Computed values

compound & symmetry & method & remark & volume [Å³ per atom] & experiment \\
\hline
GaInO$_3$ & No. 161 & DFT (PBEsol) & - & 11 & GaInO3 (P63/mmc): volume 11.42 Å³/atom (diffraction) \\
α-titanium & - & r2SCAN meta-GGA & - & 17 & volume 17.64 Å³/atom (diffraction) \\
ZnCdTe$_2$ & No. 115 & PW91 & - & 33 & - \\
Sn$_3$PbSe$_4$ & No. 221 & DFT (PBE) & - & 28 & - \\
zinc-blende boron phosphide & - & PET-OMat-S+D3(BJ) (machine-learned potential) & - & 11 & volume 11.68 Å³/atom (diffraction) \\
InGa$_2$AlO$_6$ & No. 146 & MACE-MPA-0 (machine-learned potential) & - & 10 & - \\
ZrV$_3$ & No. 225 & MACE-MPA-0 (machine-learned potential) & - & 16 & - \\
TlAlPAs & No. 156 & PET-MAD-S 1.6 (machine-learned potential) & - & 25 & - \\
TiV$_2$C$_3$ & No. 71 & PET-MAD-S 1.6 (machine-learned potential) & - & 9 & - \\
HgZnSeTe & R3m & DFT (PBEsol) & - & 28 & - \\
Na$_2$Li$_2$InVO$_6$ & No. 8 & DFT (PBEsol) & - & 14 & - \\
NaLaTe$_2$ & No. 166 & DFT (PBEsol) & - & 34 & - \\
titanium dioxide (TiO$_2$) & No. 180 & WC & - & 20 & TiO2 (P42/mnm): volume 10.40 Å³/atom (diffraction) \\
Ga$_4$P$_3$As & No. 38 & PET-MAD-S 1.6 (machine-learned potential) & - & 21 & - \\
VWSi$_4$ & No. 65 & MACE-MPA-0 (machine-learned potential) & - & 13 & - \\
TlAlSSe & No. 160 & DFT (PBEsol) & - & 22 & - \\
SnTiO$_4$ & No. 31 & DFT (PBE) & - & 12 & - \\
hcp aluminum & - & PET-OMAD-S (machine-learned potential) & - & 16 & Al (Fm-3m): volume 16.60 Å³/atom (diffraction) \\
YNbV5Sn6 & Cmm2 & DFT (PBEsol) & - & 19 & - \\
In$_2$Ga$_2$As$_3$Sb & No. 25 & DFT-LDA & - & 26 & - \\
CsErS4 & P4/nbm & MACE-MPA-0 (machine-learned potential) & not the ground state & 26 & - \\
Al$_3$InAs$_4$ & No. 215 & PW91 & - & 25 & - \\
NbWO$_4$ & No. 22 & DFT-LDA & - & 11 & - \\
Pb$_2$SeTe & No. 12 & DFT (PBEsol) & - & 31 & - \\
Sr$_2$HfGeO$_6$ & No. 225 & DFT (PBE) & - & 13 & - \\
In$_4$AlP$_5$ & No. 82 & PET-OMAD-S (machine-learned potential) & - & 24 & - \\
WGeSi & Cmmm & DFT (PBEsol) & - & 14 & - \\
NbSiC$_2$ & No. 160 & PET-OMAD-S (machine-learned potential) & - & 12 & - \\
Sn$_3$Ge$_5$Si$_4$C$_4$ & No. 8 & DFT (PBEsol) & - & 16 & - \\
MoWSi4 & Cmmm & PET-OMat-S (machine-learned potential) & - & 14 & - \\
GeSi$_3$O$_8$ & No. 5 & DFT (PBEsol) & - & 15 & - \\
LaMnRuSi$_2$ & No. 119 & PET-OMat-S (machine-learned potential) & - & 18 & - \\